Calculations on GaNdSrGeO$_6$ [P$\bar{1}$] (wavelength: 248, thickness: 2000, diameter: 50, bias: 3, gap: HSE06, bands: semilocal) with AMSET (on r2SCAN's bands) yield a mobility of electrons in the photodiode of 114.3 cm²/(V s) and a mobility of holes in the photodiode of 9.9 cm²/(V s). With r2SCAN+D4, we obtain for β-As$_2$Te$_3$ [R$\bar{3}$m] a volume of 28.5 Å³/atom. As measured, As2Te3 (C2/m) has a volume of 28.25 Å³/atom (diffraction). Calculations on Nb$_2$SrO$_4$ [Pbcm] with r2SCAN's bands fitted to HSE06's (with spin-orbit coupling) yield a band gap of the bands used, in HSE06 with spin-orbit coupling of 1.86 eV. With GGA-PBEsol, we obtain for Pt6InSn [P4/mmm] a density of 18.24 g/cm³, an energy above competing phases of -3 meV/atom and a states at Fermi level of 0.54 per eV per atom.